* ordered AlP0.25As0.75 (Pmm2, no. 25), +1.5% biaxial strain in the (001) plane: HSE06@PBE calculated Eg (direct) 1.954 eV
* Sb2Se2Te, 2D sheet: PBEsol (remark: doubtful) electron affinity (EA) 4.8 eV
* NbRu2 (P6422), at 4.5 GPa: PBEsol electronic density of states near the Fermi level (within about 0.2 eV) 1.221 states/eV per atom
* ordered W0.5Mo0.5Te2 (P-6m2, no. 187): rev-vdW-DF2 softest optical mode frequency at q = 0 (negative if unstable) 23.69 cm-1
* LaFeNi4 (P-6m2), +1.2% biaxial strain in the (11-20) plane: PBEsol unit-cell edge length a 4.987 Å, cell parameter along the c axis 3.962 Å, density 8.460 g/cm^3, mean nearest-neighbor separation 2.508 Å, d_min(Fe–first shell) 2.437 Å, longest Fe–neighbour distance in the first coordination sphere 2.461 Å
* BaAl2TiO6 (R32, no. 155): r²SCAN formation enthalpy -2.9 eV/atom
* Ruddlesden-Popper Sr2SnO4 (I4/mmm, no. 139), -0.8% biaxial strain in the (110) plane: r²SCAN volume per atom 15 A^3/atom
* TaNbCN (R3m, no. 160): PBE product of resistivity and electron mean free path in the ab plane 6.950 10⁻¹⁶ Ω m², ρλ figure of merit for c-axis transport 20.65 10⁻¹⁶ Ω m²
* Os2B3C (Pmn2_1, no. 31), at 4 GPa: PBE unit-cell edge length a 2.835 Å, unit-cell edge length b 8.298 Å, cell parameter along the c axis 4.599 Å, density 13.04 g/cm^3, mean nearest-neighbor separation 1.870 Å, d_min(B–first shell) 1.672 Å
* Mg4SeTe3 (P-4m2): B3LYP calculated Eg (direct) 3.525 eV
* WMo2 (Fmmm), +1% uniaxial strain along [010]: PBE electronic density of states near the Fermi level (within about 0.2 eV) 0.581 states/eV per atom, total energy per atom referenced to zero strain 1.420 meV/atom, uniaxial stress (tension positive) 2.984 GPa
* LuAlO3 (R3c, no. 161), on the lattice of InAlO3: r²SCAN calculated Eg (direct) 6.079 eV
* cotunnite (PbCl2) (Pnma), +3% biaxial strain in the (001) plane: PBEsol volume per atom 26 A^3/atom; vs measured: unstrained PbCl2 (Pnma): volume 25.91 Å³/atom (diffraction)
* FeSe (Cmme, no. 67), at 4 GPa: rev-vdW-DF2 volume per atom 17 A^3/atom; vs measured: FeSe (P4/nmm) at ambient pressure: volume 19.66 Å³/atom (295 K, diffraction)
* Na2Si2O5 (Ccc2, no. 37), -0.5% biaxial strain in the (001) plane: PBE electron band mass 0.51 m₀
* Hf2ZrTiO8 (R3m, no. 160), at 6 GPa: PBE direction-averaged hole mass mh (harmonic mean) 0.721 m₀
* InBTeF4 (F-43m): PET-MAD-S 1.6 (machine-learned potential) formation enthalpy -2.2 eV/atom
* 2H-WSe2 (P63/mmc): rev-vdW-DF2 calculated band-gap energy 0.9 eV; vs measured: band gap 1.2 eV (2H)
* Pt2AgIn (P4/mmm, no. 123): PBE electronic density of states near the Fermi level (within about 0.2 eV) 0.251 states/eV per atom, ⟨vF⟩ 5.992 10⁵ m/s
* LaYAl2O6 (R32, no. 155), +0.5% biaxial strain in the (0001) plane: PBE unit-cell edge length a 5.389 Å, cell parameter along the c axis 12.97 Å, density 5.769 g/cm^3, mean nearest-neighbor separation 2.009 Å, d_min(Y–first shell) 2.297 Å, longest Y–neighbour distance in the first coordination sphere 2.297 Å
* Ba2ZrSnO6 (P4/mmm): PBE (remark: doubtful) direction-averaged hole mass mh (harmonic mean) 1.264 m₀
* 2H-AlP: PBE+D3 softest optical mode frequency at q = 0 (negative if unstable) 101.7 cm-1, direction-averaged optical dielectric constant 8.158; vs measured: AlP (F-43m): electronic permittivity 7.54
* HfSiO4 (P-3m1, no. 164), at 1 GPa: PBEsol direction-averaged hole mass mh (harmonic mean) 1.328 m₀
* Al3P2As (P3m1, no. 156), +2.4% biaxial strain in the (0001) plane: GW (G₀W₀@PBE) calculated Eg (direct) 2.680 eV
* IrCoSi4 (R-3m, no. 166): PET-OMat-S (machine-learned potential) volume per atom 14 A^3/atom
* ordered W0.5Mo0.5N (P3m1, no. 156): PET-OMAD-S (machine-learned potential) volume per atom 10 A^3/atom
* In3V3N8 (Pm, no. 6), +1.2% biaxial strain in the (001) plane: PBE (remark: doubtful) direction-averaged hole mass mh (harmonic mean) 1.683 m₀
* HfSiC2 (P3m1, no. 156): PET-OMat-S+D3(BJ) (machine-learned potential) softest optical mode frequency at q = 0 (negative if unstable) 34.35 cm-1
* ordered PbS0.5Se0.5, 2D sheet, +2% uniaxial strain in its plane, at right angles to a shortest lattice vector: PET-OMat-S (machine-learned potential) total energy per atom referenced to zero strain 1.227 meV/atom, 2D uniaxial stress σ (positive in tension) 0.402 N/m
* Na2PtH6 (Fm-3m, no. 225), +2% biaxial strain in the (001) plane: GW (G₀W₀@PBE) calculated Eg (direct) 6.577 eV
* PbPdF4 (I4/mcm, no. 140): revPBE electron band mass 1.23 m₀
* Mg2Cd3HgTe6 (Cm, no. 8): r2SCAN+D3(BJ) calculated Eg (direct) 1.216 eV